Calculated properties

formula	space group	case	theory	remark	result	observed
Be₂Al₃GaO₈	Pm	Ge at the Al position (site 2 of 3), 1 out of 9	r²SCAN+D3(BJ)-ATM	-	calculated maximum gap around the Fermi energy 3.430 eV; calculated E_LUMO − E_HOMO 0.000 eV	-
HfSnSi₂O₈	I4̄m2	neutral Sn-on-Si antisite (site 2 of 2), 36-atom host supercell, chemical potentials taken from the elemental phases	PBE	-	ΔEf 5.90 eV	-
Cs₂ZnCl₄	P2₁/m	-	PBEsol	-	mean bond length at the Zn site for 4-fold coordination 2.261 Å	-
MgCdS₂(112̄0)	R3m	4.1 Å slab	HSE06@PBE	-	IP 7.11 eV	-
Ta₂Ag	Cmmm	neutral Ta vacancy defect (14-fold site), periodic cell with 36 atoms	PBE	-	DOS near EF (about ±0.4 eV) 0.933 states/eV per atom	-
NbTiO₄	I4̄m2	-	PBE	-	DOS near EF (about ±0.2 eV) 0.577 states/eV per atom; spin polarization P close to the Fermi level 54.38 %; maximum site-projected spin moment 0.286 Bohr magnetons	-
GeBi2Te4	R3m	sheet, 1 layer	PBE	doubtful	IP 5.21 eV	-
CsRbO₂	Imm2	neutral Rb vacancy defect, periodic cell with 32 atoms	PBEsol	-	mean radial displacement of the defect's first coordination shell (positive outward) 0.279 Å; maximum change in position of a host atom 0.348 Å	-
Si4C3Ge	Cm	-	PBE	-	E_form 0.20 eV per atom	-
Ge₄Si	I4̄m2	neutral Ge vacancy defect (site 1 of 5), Si-rich environment, 50 atoms per supercell	PBEsol	-	ΔEf 3.34 eV	-
δ-HfN	-	-	PET-OMat-S (machine-learned potential)	-	incompressibility 255 GPa	bulk modulus = 260 GPa
Hf₂GeSiO₈	I4̄	neutral Hf vacancy defect (site 1 of 2), periodic cell with 24 atoms	PBE	-	net spin magnetic moment per cell 4 Bohr magnetons; maximum site-projected spin moment 0.573 Bohr magnetons	-
MnCoFe₄O₈	F4̄3m	-	PBE	doubtful: it includes the strain energy of another functional's geometry	E_form -1.27 eV per atom	-
alpha′-Ag3In	Pm-3m	(111) surface, 4.8 Å film	PBEsol	doubtful	electron work function 4.46 eV	-
Hg₂ZnTe₃(010)	Imm2	20.0 Å slab	r2SCAN	-	IP 5.15 eV	-
AuInSn₂	P4/mmm	-	PBE	doubtful	mean magnitude of the group velocity on the Fermi surface 8.715 10⁵ m/s	-
cubic BN(110)	-	5.1 Å slab	LDA	-	IP 6.77 eV	-
AuBe5-type ZrNi₅	-	-	PW91	-	maximum site-projected spin moment 0.104 Bohr magnetons	-
Ge₂P₂Te	P3̄m1	-	optB88-vdW	-	DOS near EF (about ±0.2 eV) 0.432 states/eV per atom	-
LuGaO₃	C2/m	-	PBEsol	doubtful	mh* (harmonic average over directions) 1.152 mₑ	-
Cd₂HgSSe₂	Imm2	-	PET-OMAD-S (machine-learned potential)	-	E_form -0.45 eV per atom	-
HfZrS4	C2/m	sheet, 1 layer	PBE+D3(BJ)	-	IP 6.36 eV	-
In₃Ga₂P₃As₂	Imm2	-	LDA	without LO-TO splitting	highest-frequency Γ mode without LO–TO splitting 345 cm⁻¹	-
MgGeO₃	C2/m	-	HSE06	-	calculated maximum gap around the Fermi energy 4.718 eV; calculated E_LUMO − E_HOMO 4.718 eV	MgGeO3 (Pbca): optical gap = 5.68 eV (polycrystal, 295 K, diffuse reflectance)
BaMg₂Tl(110)	Fm3̄m	5.4 Å slab	PBEsol	doubtful	DOS near EF (about ±0.2 eV) 0.871 states/eV per atom	-
Ge2SSe	Pmc21	sheet, 3 layers	rev-vdW-DF2	-	cleavage energy 0.48 J m-2	-
GeSiO₄(001)	P2₁	7.0 Å slab	PBE+D3(BJ)	-	calculated min. direct gap 2.950 eV	-
CoNiIn₂(110)	P4/mmm	4.4 Å slab	r2SCAN	-	DOS near EF (about ±0.2 eV) 0.576 states/eV per atom; spin polarization P close to the Fermi level -12.81 %; maximum site-projected spin moment 1.772 Bohr magnetons	-
Ti₂HfCN₂	Imm2	neutral Hf vacancy defect, 30-atom host supercell, chemical potentials taken from the elemental phases	r2SCAN	-	ΔEf 4.74 eV	-
Au2PTe3I2	Pm	Se substituting for Te (site 3 of 3), under -1% of biaxial strain in the (001) plane (on the ordered crystal's own axes), 8.33% Se	PBE	doubtful	DOS near EF (about ±0.4 eV) 0.343 states/eV per atom	-
NaLiAl2O4	C2/m	(010) surface, 7.1 Å film	PBEsol	-	average nearest-neighbor distance 1.906 Å; slab thickness d between the centres of the outermost atoms 6.527 Å; min. internuclear distance 1.760 Å	-
Mg2ZnO3	Immm	(010) surface, 8.6 Å film	PBE+D3(BJ)	-	IP 5.10 eV	-